Calculated properties

CAM-B3LYP predicts that Hg2CdS2Se (space group R3m) has a calculated bandgap of 3.1 eV.

DFT (PBEsol) gives TaRhAl5 (space group P4/mmm) a cell volume per atom of 16 Å3/atom.

MS1 gives KBiSe2 (space group P4/mbm) an E_f of -0.5 eV per atom.

PBEsol+SOC predicts that NiBaC2O6 (space group R-3m) (remark: not the ground state) has a max. atomic spin moment ms of 1.631 μB and a maximum magnitude of the site-projected orbital moment of 0.182 μB.

r2SCAN meta-GGA gives BaSrP2O6 (space group Cm) a calculated direct band gap of 1.089 eV.

r2SCAN meta-GGA predicts that CoFeReGe (space group F-43m) has a bulk modulus K of 247 GPa.

r2SCAN meta-GGA gives Ga3CuLa (space group I4mm) (+1% uniaxial strain along [110]) a cell volume per atom of 19 Å3/atom. When unstrained Ga3CuLa (I4mm) is measured, the volume is 19.17 Å³/atom (293 K, diffraction).

r2SCAN meta-GGA predicts that CaYPd4Si2P2 (space group P4mm) (+3% uniaxial strain along [110]) has an average transverse strain of -1.000 %.

MS1 gives CrLi2NaF6 (space group R-3) (remark: doubtful) a harmonic mean of the directional hole effective masses of 8.328 mₑ.

rev-vdW-DF2 predicts that GeC (space group P63/mmc) (-3.6% uniaxial strain along [0001]) has a cell volume per atom of 15 Å3/atom.

rev-vdW-DF2 gives TaTiSe4 (space group P2/m) an average of the 6 shortest interatomic distances from the Ti site of 2.567 Å.

DFT (PBEsol) predicts that HfScMg (space group I4mm) has a C13 of 47.98 GPa, a C33 of 85.98 GPa, a C44 of 55.11 GPa, a Hill-averaged Poisson ratio of 0.246, a longitudinal wave velocity of the polycrystalline aggregate of 4.355 km/s and an aggregate shear-wave velocity VS of 2.526 km/s.

PET-MAD-S 1.6 (machine-learned potential) predicts that TiNaSe4 (space group P21/c) (+3% biaxial strain in the (010) plane) has an energy relative to the unstrained structure of 7.298 meV atom⁻¹ and an average in-plane stress (σxx + σyy)/2 (tensile > 0) of 1.538 GPa.

DFT-LDA gives MoV2Se6 (space group P1) (P1 order) a calculated bandgap of 0.0 eV.

HSE06 hybrid DFT gives Ti2ScB6 (space group P6/mmm) (on the lattice of ScV2B6) a bulk modulus K of 318 GPa.

r2SCAN meta-GGA predicts that MnRuPt2Ni2 (space group P2/m) (remark: doubtful: it includes the strain energy of another functional's geometry) has an E_f of -0.1 eV per atom.